Simulation summary

In the lab, Sn2S3 (Pnma) shows a band gap of 1.1 eV (single crystal, XPS and inverse photoemission).
Task: estimate the HISS result for Sn2S3 [C2/m].
Answer: calculated band gap 0.83 eV

Task: estimate the HSE result for AlGaN2 [P3m1] (1 + 1 superlattice).
Answer: calculated band gap 4.21 eV

Q: What does SCAN+rVV10 give for ReLi3O4 [I-42m] (at p = 10 GPa)?
A: The calculated band gap is 0.50 eV.

Task: estimate the HSE result for MoY2O6 [I-42m].
Answer: calculated band gap 5.14 eV

Q: What does HSE give for CdZnSeTe [Pmm2] (+1% biaxial strain in the (001) plane)?
A: The calculated band gap is 1.47 eV.

Q: What does mBEEF give for HfZrGe2Sb2 [Imma]?
A: The calculated band gap is 0.00 eV.

Q: What does GLLB-SC give for zinc-blende SnC?
A: The calculated band gap is 1.11 eV.

Task: estimate the GGA-PBEsol result for CuNi2Si [I4/mmm].
Answer: calculated band gap 0.00 eV

Q: What does MS2 give for Al2AsSb [P-4m2] (ε_[110] = -1%, uniaxial)?
A: The calculated band gap is 1.10 eV.

Q: What does r²SCAN give for CSi9 [I-4]?
A: The calculated band gap is 0.97 eV.

Q: What does HSE give for AlGa2BP4 [P3m1]?
A: The calculated band gap is 1.45 eV.

Q: What does r²SCAN give for TlLi2I3 [P-4m2]?
A: The calculated band gap is 3.30 eV.

Q: What does LDA give for Sc2Te2Se [Cc]?
A: The calculated band gap is 0.42 eV.

As measured, Sb2Se3 (orthorhombic, Pnma) has a band gap of 1.2 eV.
Task: estimate the HSE12s result for Sb2Se3 [P-3m1].
Answer: calculated band gap 0.40 eV

Task: estimate the RS-DDH result for Pt2TiS3Se3 [Cm] (-1.5% (001) biaxial strain).
Answer: calculated band gap 0.82 eV

In the lab, unstrained AlZr2 (phase not stated) shows a band gap of 0 eV (metallic, no gap).
Q: What does LDA give for AlZr2 [P6_3/mmc] (cell parameters taken from Ti2Al)?
A: The calculated band gap is 0.00 eV.

Q: What does HSE give for Zn2SSe [P3m1] ((0001) in-plane biaxial strain of +1%, no out-of-plane cell relaxation)?
A: The calculated band gap is 2.63 eV.

Measurements on Au0.5Pt0.5 (alloy) find a band gap of 0 eV (metallic, no gap).
Task: estimate the HSE result for AuPt [P4/mmm] (m/n superlattice, m = 1, n = 1).
Answer: calculated band gap 0.00 eV

In the lab, HgSe (F-43m) shows a band gap of 0.0 eV (zero-gap material).
Q: What does M06-SX give for rock-salt HgSe [Fm-3m]?
A: The calculated band gap is 0.00 eV.

Experimentally, Cd0.75Hg0.25Te (alloy, F-43m) has an optical gap of 1.03 eV (film, electrodeposited, annealed at 300 C, optical absorption).
Task: estimate the evGW0@r²SCAN result for HgCd3Te4 [R3m] (ε_[1-100] = +2.25%, uniaxial).
Answer: calculated band gap 0.89 eV

Task: estimate the HSEsol result for SrMg [Pmma].
Answer: calculated band gap 0.00 eV

Task: estimate the DD-r²SCANH result for Li3Cs3P2 [R-3m].
Answer: calculated band gap 2.62 eV

Task: estimate the LAK result for Ir3Cr [Pm-3m] (-0.75% (110) biaxial strain).
Answer: calculated band gap 0.00 eV

Q: What does LDA give for CdAu2Zr3 [P4/mmm] (cell parameters taken from Zr3Au2In)?
A: The calculated band gap is 0.00 eV.

Q: What does r²SCAN give for LuAgO2 [P63/mmc]?
A: The calculated band gap is 2.53 eV.

Q: What does HSE12s give for ZnNiZr2 [P4/mmm]?
A: The calculated band gap is 0.00 eV.

Task: estimate the HSE result for CsH2N [P1].
Answer: calculated band gap 3.17 eV

Q: What does HISS give for Rh2BaAs2 [I4/mmm] (cell parameters taken from BaRh2P2)?
A: The calculated band gap is 0.00 eV.

Task: estimate the LDA result for Sn4CGe3 [Amm2].
Answer: calculated band gap 0.00 eV

Q: What does LAK give for PbMg2SiAs4 [I-4]?
A: The calculated band gap is 0.91 eV.

Task: estimate the HSE06+D3 result for CuS2Cl [C222_1] (remark: doubtful: it relaxed to a cell whose proportions differ from the given one's by over 8%).
Answer: calculated band gap 1.36 eV

Measurements on unstrained ZnO (hexagonal) find a band gap of 3.3 eV (298 K, direct, approximate).
Q: What does r²SCAN give for rock-salt ZnO [Fm-3m] (+1.5% biaxial strain in the (110) plane, other dimensions held)?
A: The calculated band gap is 1.33 eV.